{"formula": "Fe3MnC4", "sg": "Pmm2, no. 25", "xc": "PET-OMat-S (machine-learned potential)", "enthalpy of formation [eV per atom]": 0.59}
{"formula": "hexaiodobenzene (C6I6)", "case": "-2.25% equibiaxial strain in (001)", "xc": "OFR2", "theoretical smallest direct gap [eV]": 1.312}
{"formula": "Zn2Cd3Se2Te3", "sg": "R3m, no. 160", "xc": "MACE-MPA-0+D3(BJ) (machine-learned potential)", "remark": "without LO-TO splitting", "highest Γ-point phonon frequency [cm⁻¹]": 210}
{"formula": "Ba2CaTaO6", "sg": "C2/m", "xc": "r²SCAN", "average DOS within approximately ±0.2 eV of the Fermi level [states/eV per atom]": 0.945}
{"formula": "Pd2Ag3Ti3", "sg": "R-3m, no. 166", "xc": "EAM (force field)", "bulk modulus B_0 [GPa]": 125}
{"formula": "4H-GeC", "sg": "P63mc", "case": "-4.5% uniaxial strain along [0001]", "xc": "LDA", "average electron effective mass [mₑ]": 0.34}
{"formula": "Nb4Se3S5", "sg": "Cm, no. 8", "case": "50% unlike-species pairs, Cm ordering", "xc": "PET-MAD-S 1.6 (machine-learned potential)", "remark": "doubtful: it includes the strain energy of another functional's geometry", "ΔE relative to the Cm ordered structure (58% unlike pairs) [meV/atom]": -0.195}
{"formula": "PtHfCa4O8", "sg": "P2/m, no. 10", "case": "-1.5% equibiaxial strain in (010)", "xc": "r²SCAN", "optical absorption threshold at 10 per micron [eV]": 3.560, "reflectance at 589 nm [%]": 14.53, "refractive index at 589 nm": 2.232, "optical constant k at λ = 589 nm": 0.022, "refractive index at 193 nm": 2.103, "optical constant k at λ = 193 nm": 0.774}
{"formula": "CrOCl", "case": "freestanding sheet", "xc": "HSE06", "maximum site-projected spin moment [μB]": 2.911}
{"formula": "brownmillerite Fe2Sr2O5", "sg": "Pbcm, no. 57", "case": "+1.6% strain applied along the [010] axis", "xc": "rigid-ion Morse (force field)", "remark": "doubtful: it relaxed to a cell whose proportions differ from the given one's by over 8%", "mean atomic volume [Å³/atom]": 13.6, "measured": "unstrained Fe2Sr2O5 (Ima2): volume 13.57 Å³/atom (diffraction)"}
{"formula": "Al8MoTi3", "sg": "Cm, no. 8", "xc": "PET-OMat-S (machine-learned potential)", "modulus of rigidity (Hill average) [GPa]": 67.35, "E_Hill [GPa]": 168.1, "Poisson's ratio (Hill)": 0.248, "v_L (polycrystal) [km s⁻¹]": 7.073, "polycrystalline transverse sound velocity [km s⁻¹]": 4.096, "Debye temperature derived from elastic moduli [K]": 540.6}
{"formula": "Ti5Se6", "sg": "R-3m, no. 166", "xc": "vdW-DF2", "average DOS within approximately ±0.4 eV of the Fermi level [states/eV per atom]": 1.084}
{"formula": "rock salt BiLa", "xc": "PBEsol+SOC", "average DOS within approximately ±0.4 eV of the Fermi level [states/eV per atom]": 0.258}
{"formula": "CO2", "sg": "P42/mnm, no. 136", "case": "under 1.5 GPa pressure", "xc": "HSE06+D3", "theoretical band-gap energy [eV]": 8.40}
{"formula": "C22H14N2", "sg": "P21/c", "case": "at 3 GPa", "xc": "HSE06+D3(BJ)", "theoretical smallest direct gap [eV]": 2.680}
{"formula": "GaAlHgSe2Te2", "sg": "C2, no. 5", "xc": "MACE-MPA-0+D3(BJ) (machine-learned potential)", "modulus of rigidity (Hill average) [GPa]": 18.16, "E_Hill [GPa]": 46.79, "Poisson's ratio (Hill)": 0.288, "v_L (polycrystal) [km s⁻¹]": 3.238, "polycrystalline transverse sound velocity [km s⁻¹]": 1.766, "Debye temperature derived from elastic moduli [K]": 191.0}
{"formula": "Sn2S2SeTe", "sg": "P21/m, no. 11", "xc": "LDA", "average DOS within approximately ±0.4 eV of the Fermi level [states/eV per atom]": 0.198}
{"formula": "ZnGaSnAs3", "sg": "Imm2", "xc": "PET-OMAD-S (machine-learned potential)", "remark": "without LO-TO splitting", "highest Γ-point phonon frequency [cm⁻¹]": 251}
{"formula": "Al4RhCo", "sg": "Cmmm, no. 65", "xc": "PBEsol", "theoretical band-gap energy [eV]": 0.00}
{"formula": "CuAgS", "sg": "Cmcm, no. 63", "case": "-1% equibiaxial strain in (001)", "xc": "PBEsol", "mean atomic volume [Å³/atom]": 17.4, "measured": "unstrained CuAgS (Cmcm): volume 18.00 Å³/atom (diffraction)"}
{"formula": "Pt2Cr", "sg": "Cm, no. 8", "xc": "PBEsol", "remark": "doubtful", "mean distance between the platinum site and the 12 closest atoms [Å]": 2.733}
{"formula": "GaMnGe", "sg": "P4/nmm, no. 129", "case": "+3.6% equibiaxial strain in (001)", "xc": "rSCAN", "remark": "doubtful", "E(ε) − E(0) [meV/atom]": 1.942, "direction-averaged in-plane stress σ_ip (positive for tension) [GPa]": 1.586}
{"formula": "OsPt4Ni3", "sg": "I4/mmm", "xc": "r²SCAN", "total magnetic moment per atom [Bohr magnetons per atom]": 0.51}
{"formula": "PtHfS3Te", "sg": "P3m1, no. 156", "case": "+1.5% strain applied along the [0001] axis", "xc": "HSE06", "theoretical smallest direct gap [eV]": 1.421, "median energy of optical transitions [eV]": 3.533}
{"formula": "TiO2", "sg": "P63/mmc, no. 194", "xc": "LAK", "mean atomic volume [Å³/atom]": 24.8, "measured": "TiO2 (P42/mnm): volume 10.39 Å³/atom (300 K, diffraction)"}
{"formula": "Pd2LaCaAs2", "sg": "P-3m1, no. 164", "case": "-2.25% equibiaxial strain in (0001)", "xc": "r²SCAN", "mean atomic volume [Å³/atom]": 21.3}
{"formula": "MgMo5Te8", "sg": "F-43m", "xc": "r²SCAN+SOC", "remark": "doubtful: the gap is so narrow that the bands may be inverted", "harmonic mean of the directional hole effective masses [mₑ]": 1.427}
{"formula": "Sn4TiS10", "sg": "P-3m1, no. 164", "xc": "rev-vdW-DF2", "remark": "doubtful", "average electron effective mass [mₑ]": 1.00}
{"formula": "PdLa4O7", "sg": "C2/m, no. 12", "case": "-0.5% strain applied along the [001] axis", "xc": "HSE06", "lattice parameter a [Å]": 13.35, "cell parameter along the b axis [Å]": 4.051, "c lattice constant [Å]": 9.304, "theoretical density [g/cc]": 6.986, "average nearest-neighbor distance [Å]": 2.226, "shortest Pd–X distance (X in the first shell) [Å]": 2.018, "measured": "PdLa4O7 (C2/m): a = 13.469, b = 4.026, c = 9.448 Å (diffraction, on the paper's own axes)"}
{"formula": "PbCu2Te3", "sg": "Imm2, no. 44", "xc": "r²SCAN", "theoretical density [g/cc]": 6.663, "average nearest-neighbor distance [Å]": 2.627, "lattice parameter a [Å]": 4.358, "cell parameter along the b axis [Å]": 13.28, "c lattice constant [Å]": 6.175, "mean distance between the lead site and the 4 closest atoms [Å]": 2.971}
{"formula": "Ni2TaZrGe4", "sg": "P4mm, no. 99", "xc": "SevenNet-l3i5 (machine-learned potential)", "c44 [GPa]": 68.81, "Poisson's ratio (Hill)": 0.324, "v_L (polycrystal) [km s⁻¹]": 4.937, "polycrystalline transverse sound velocity [km s⁻¹]": 2.521, "Debye temperature derived from elastic moduli [K]": 337.8}
{"formula": "WMoTl2BaO8", "sg": "R3m, no. 160", "xc": "BLYP", "remark": "doubtful", "average electron effective mass [mₑ]": 2.57}